WZr2SiGe (P2/m), superlattice with a 4 + 4 repeat
functional: DFT (PBEsol)
volume: 17.0 Å³/atom

ordered Ta0.5Nb0.5Co3 (P4/mmm), superlattice with a 2 + 2 repeat
functional: r2SCAN meta-GGA
volume: 11.7 Å³/atom

RuSi2 (P4/mmm)
functional: r2SCAN meta-GGA
volume: 14.3 Å³/atom

RhNiY2 (Pmmn), superlattice with a 2 + 2 repeat
functional: r2SCAN meta-GGA
volume: 21.7 Å³/atom

ordered Ta0.5Nb0.5S2 (P-3m1), superlattice with a 1 + 1 repeat
functional: r2SCAN+D3(BJ)
volume: 19.3 Å³/atom

VMnCr (Cmme), 2 + 2 superlattice
functional: r2SCAN meta-GGA
volume: 11.6 Å³/atom

Cd3Nb (Pm-3m)
functional: vdW-DF-cx
volume: 19.0 Å³/atom
lab value: volume 18.72 Å³/atom (diffraction)

Zn2C3 (C2/m)
functional: r2SCAN meta-GGA
volume: 11.6 Å³/atom